r2SCAN+SOC gives Rb2Ag2SeTe (No. 187) (-1% biaxial strain in the (10-10) plane) (remark: doubtful: the gap is so narrow that the bands may be crossed or inverted) a calculated lowest direct band-gap energy E_dir of 0.129 eV. B1WC gives Ag2ZnSiS4 (Pmn21) (-2% biaxial strain in the (001) plane) a calculated lowest direct band-gap energy E_dir of 2.480 eV. Experiment gives unstrained Ag2ZnSiS4 (monoclinic, Pc) a band gap of 3.28 eV (direct). r2SCANh gives Na3Ag2AuF6 (C2/m) (+0.8% biaxial strain in the (001) plane) a calculated lowest direct band-gap energy E_dir of 3.239 eV. mTASK gives OF2 (No. 141) (at 2 GPa) a calculated lowest direct band-gap energy E_dir of 4.961 eV. HISS gives Al2B3As3Sb2 (Imm2) (at 4 GPa) (remark: doubtful) a calculated lowest direct band-gap energy E_dir of 0.302 eV. r2SCAN meta-GGA gives SiO2 (No. 155) (at 10 GPa) a calculated lowest direct band-gap energy E_dir of 6.134 eV. In the lab, SiO2 (P42/mnm) at ambient pressure shows an optical gap of 8.75 eV (single crystal, 290 K, optical absorption threshold). GW (G0W0@HSE06) predicts that Cs2SnHgBr6 (No. 148) (+3.6% biaxial strain in the (0001) plane) has a calculated lowest direct band-gap energy E_dir of 2.383 eV. GW (G0W0@HSE06) predicts that ordered CdS0.25Se0.75 (No. 8) has a calculated lowest direct band-gap energy E_dir of 1.976 eV. HSE06 hybrid DFT predicts that Cs2YbCl4 (No. 139) (-0.75% biaxial strain in the (001) plane) has a calculated lowest direct band-gap energy E_dir of 2.768 eV, an energy relative to the unstrained structure of 0.567 meV/atom and a ⟨σ_∥⟩ (tension positive) of -0.331 GPa. r2SCAN+rVV10 predicts that ordered HfS1.5Se0.5 (No. 6) has a calculated lowest direct band-gap energy E_dir of 1.308 eV. B1WC predicts that AlGa3SbAs3 (No. 6) has a calculated lowest direct band-gap energy E_dir of 0.959 eV. DFT (PBEsol) predicts that Ba2ZnO3 (C2/c) has a calculated lowest direct band-gap energy E_dir of 2.910 eV. r2SCAN meta-GGA predicts that Ca4As2BrI (R-3m) (+3% shear strain between [11-20] and [1-100]) has a calculated lowest direct band-gap energy E_dir of 2.056 eV. HSE06 hybrid DFT gives ordered In0.25Ga0.75N (No. 115) (+2.25% uniaxial strain along [100]) a calculated lowest direct band-gap energy E_dir of 1.950 eV. When In0.25Ga0.75N (alloy, wurtzite, P63mc) is measured, the band gap is 2.71 eV (film, spectroscopic ellipsometry). r2SCAN meta-GGA gives Pb2ZnSn3Se6 (C2/m) (on the lattice of Pb2CdSn3Se6) a calculated lowest direct band-gap energy E_dir of 0.766 eV. HSE06 hybrid DFT predicts that Al4PAs2Sb (No. 121) (+1% uniaxial strain along [100]) has a calculated lowest direct band-gap energy E_dir of 1.794 eV, an energy relative to the unstrained structure of 0.574 meV/atom and an applied uniaxial stress (σ > 0 for tension) of 0.793 GPa. HSE06 hybrid DFT gives Ca2ZrTiO6 (C2/m) (on the lattice of Sr2ZrTiO6) a calculated lowest direct band-gap energy E_dir of 4.248 eV. r2SCAN meta-GGA gives BeCdHg3S5 (No. 160) a calculated lowest direct band-gap energy E_dir of 0.511 eV. DFT (PBEsol) gives HfO2 (Pnma) a calculated lowest direct band-gap energy E_dir of 4.787 eV. Measurements on HfO2 (monoclinic, P21/c) find a smallest direct gap of 5.61 eV (powder, 300 K, diffuse reflectance). RS-DDH gives NaAlSe2 (No. 5) (+2.4% uniaxial strain along [010], other dimensions held) a calculated lowest direct band-gap energy E_dir of 5.080 eV. TASK gives Cs2SrMg2S4 (No. 12) a calculated lowest direct band-gap energy E_dir of 4.904 eV. HSE06 hybrid DFT predicts that InAl3N4 (Pm) (+2% biaxial strain in the (010) plane, other dimensions held) has a calculated lowest direct band-gap energy E_dir of 3.040 eV. GLLB-SC gives AgSnGaF6 (No. 149) (-3% biaxial strain in the (11-20) plane, other dimensions held) a calculated lowest direct band-gap energy E_dir of 4.849 eV. CAM-B3LYP predicts that CdS (No. 87) has a calculated lowest direct band-gap energy E_dir of 4.835 eV. Measurements on CdS (wurtzite, P63mc) find a band gap of 2.45 eV (direct).